Simulation summary

Q: What does vdW-DF2 give for a neutral vacancy on the selenium sublattice (VSe) (site 1 of 2) in Cu₂FeSiSe₄ (Fmm2, No. 42) (32-atom cell, from the pure elements) (remark: doubtful: it includes the strain energy of another functional's geometry)?
A: The defect formation enthalpy ΔHf is 0.41 eV.

Q: What does hybrid DFT (HSE06) give for TaWCr₂ (Fm3̄m, No. 225)?
A: The electronic DOS in a window of about ±0.4 eV centered on the Fermi energy is 0.530 states/eV per atom.

Q: What does SevenNet-l3i5 (machine-learned potential) give for Co2AgAl3 (P4/mmm)?
A: The stiffness matrix element C44 is 20.12 GPa, the Poisson's ratio (Hill) is 0.369, the longitudinal wave velocity of the polycrystalline aggregate is 5.043 km/s, the isotropic aggregate VS is 2.296 km/s and the elastic Debye temperature θD is 325.4 K.

Q: What does BLYP give for a neutral H interstitial in Ag2PO4 (I4/mmm) (28-atom cell, from the pure elements) (remark: doubtful: it includes the strain energy of another functional's geometry)?
A: The defect formation enthalpy ΔHf is -1.28 eV.

Task: estimate the DFT (LDA) result for an aluminum-for-silicon substitution (AlSi) (site 1 of 2) in Sn₃Ge₂Si (Pmm2, No. 25) (1 in 4).
Answer: electronic DOS in a window of about ±0.4 eV centered on the Fermi energy 0.189 states/eV per atom

Task: estimate the vdW-DF-cx result for a 2D form of InGa₂TeSe₂ (Cm, No. 8) (1 layer).
Answer: calculated lowest direct band-gap energy E_dir 1.393 eV

Task: estimate the DFT-PBEsol result for trivanadium tetrasulfide (C2/m, No. 12).
Answer: volume 14.6 A^3/atom
Measurements on it find a volume of 15.62 Å³/atom (diffraction).

Task: estimate the r²SCAN+SOC result for BaCa (P4/nmm, No. 129) (remark: doubtful: it includes the strain energy of another functional's geometry).
Answer: formation energy 0.03 eV per atom